formula  symmetry  case  theory  remark  result  experiment
tetragonal PtFe4  I4/m, no. 87  collinear up-up-down state  PBEsol  -  largest spin moment on one atom 2.540 μB; density of states within about 0.4 eV of the Fermi level 1.434 states/eV per atom; spin polarisation near the Fermi level 1.91 %  -
ErCuO3  R-3c  -  r²SCAN+SOC  not the ground state; doubtful  largest spin moment on one atom 2.854 μB; largest orbital moment on one atom, in size 0.955 μB  -
triclinic C10H12Br2CuN4O2  P-1, no. 2  -  Hartree-Fock  -  largest spin moment on one atom 0.892 μB  -
Cr2AuSe4  Fd-3m  spins up-up-down-down  r²SCAN+SOC  -  largest spin moment on one atom 2.946 μB; largest orbital moment on one atom, in size 0.011 μB; energy relative to the parallel start 106.0 meV per Cr atom  -
rhombohedral NiK4P2  R-3m, no. 166  in the unit cell of K4PtP2  HSE06  -  largest spin moment on one atom 1.180 μB  -
MnAs2O6  P-31m  on the lattice of MnSb2O6  MS2  -  largest spin moment on one atom 4.590 μB  -
Rb5RhTeO2  P4/mmm  on the lattice of Rb5RhSeO2  HSE06  -  largest spin moment on one atom 1.456 μB  -
Rb2FeF5  P4/mmm  +3% uniaxial strain along [001]  LDA+U  -  largest spin moment on one atom 4.293 μB  unstrained Rb2FeF5 (Pnma): ordered moment 3.4 μB (for Fe, extrapolated to low temperature, non-collinear, neutron diffraction)
rhombohedral CrCsTe2  R3m, no. 160  biaxially strained by +1% in the (0001) plane  DD-r²SCANH  -  largest spin moment on one atom 3.427 μB  -
trigonal VInCsCl6  P312, no. 149  AFM ↑↑↓↓  LDA+U  -  largest spin moment on one atom 2.376 μB; energy relative to the parallel start -0.012 meV per V atom  -
Cs2NiF4  I4/mmm  -  OFR2  -  largest spin moment on one atom 1.657 μB  -
CaMn3SiGe3O12  R-3  on the lattice of CaCu3SiGe3O12  MS1  -  largest spin moment on one atom 4.564 μB  -
tetragonal WNiSr2O6  I4/m, no. 87  uniaxial strain ∥ [001]: +2%, transverse dimensions constant  PBEsol  -  largest spin moment on one atom 1.569 μB; energy relative to the unstrained cell 3.300 meV/atom; uniaxial stress, positive in tension 4.623 GPa  unstrained WNiSr2O6 (tetragonal B-site ordered double perovskite, I4/m): ordered moment 1.9 μB (for Ni, 1.5 K, neutron powder diffraction)
rhombohedral CrCl3  -  -  TPSS  -  largest spin moment on one atom 2.869 μB  ordered moment 2.86 μB (single crystal, for Cr, 5.5 K, single-crystal neutron diffraction)
monoclinic Mn2CrI6  C2/m, no. 12  -  BEEF-vdW  -  largest spin moment on one atom 4.420 μB  -
Zr2TiVS8  P-3m1  at 2 GPa  rev-vdW-DF2  -  largest spin moment on one atom 1.092 μB  -
InCrBF6  P1  spins up-up-down  r²SCAN  -  largest spin moment on one atom 3.436 μB; energy relative to the parallel start -0.019 meV per Cr atom  -
orthorhombic Pd5Mn  Amm2, no. 38  ε_[100] = +1.5%, uniaxial  r²SCAN  doubtful: the result may have an error that comes from the set-up or the analysis  largest spin moment on one atom 4.317 μB  -
cubic C4H12Br4FeP  F-43m, no. 216  1.5 GPa  LDA  -  largest spin moment on one atom 3.548 μB  -
BaNi4InO7  F-43m  spins parallel  LDA  -  largest spin moment on one atom 0.897 μB  -